Computed values

With r2SCAN+rVV10, we obtain for rhombohedral AlGaS3 (R3m) a density of 3.27 g/cm³, an energy above competing phases of 8 meV/atom and a cohesive energy of 4.23 eV/atom.
With HSE, we obtain for tetragonal Al8FrLi3Sb4Te8 (I-4m2) a calculated least direct gap of 1.90 eV and a calculated band gap with spin-orbit coupling of 1.67 eV.
With r²SCAN, we obtain for rhombohedral C8Ti12Tl5 (R3m) a formation energy of -0.75 eV per atom.
Calculations on hexagonal boron nitride (BN) (P-6m2) with r²SCAN yield a magnetic moment of 0.00 μB per atom.
Calculations on monoclinic AlIn4Rh5(001) (P2/m) with r²SCAN (remark: on the first side of (001), nearest to Rh) yield a barrier to splitting gaseous H2 in r2SCAN of 0.1 eV.
With r²SCAN, we obtain for tetragonal Ba4Ga8Ge15(112) (I-42m) (remark: may be polar) a surface energy of 0.92 J/m².
Calculations on monoclinic sodium hexafluoroscandate with NEVPT2 yield an energy of Cr³⁺'s ⁴T2 band of 2.02 eV and an energy of Cr³⁺'s ⁴T1(F) band of 3.05 eV.
Calculations on trigonal yttrium oxyfluoride with r²SCAN yield a volume of 13.1 Å³ per atom. As measured, it has a volume of 13.10 Å³/atom (diffraction).
With HSE, we obtain for trigonal Cu2Mg8S9 (P-31m) a calculated least direct gap of 3.58 eV.
Calculations on orthorhombic N5Ti4 (Cmcm) with GGA-PBEsol yield a magnetic moment of 0.00 μB per atom.
Calculations on hexagonal C3Hf2W (P63/mmc) with r²SCAN yield a volume of 11.6 Å³ per atom.
With GGA-PBEsol, we obtain for monoclinic N5SrZr4 (C2/m) a shear modulus of 145 GPa and a Young's modulus of 354 GPa.
Calculations on trigonal CLu2N2O2 (P-3m1) with DD-r2SCANH with spin-orbit coupling yield a calculated band gap of 6.10 eV.
Calculations on tetragonal silicon disulfide (SiS2) (I41/acd) with r²SCAN yield a formation energy of -0.75 eV per atom. As measured, SiS2 (Ibam) has a formation enthalpy of -250.6 kJ/mol (298 K).
With r²SCAN, we obtain for the (010) surface of La2NiN (Cmcm) (no spin) a surface energy of 0.63 J/m².
Calculations on InAl2N3 (Cmc21) with G0W0 from r2SCAN, before the exciton yield a calculated band gap by G0W0, before the exciton of 3.91 eV.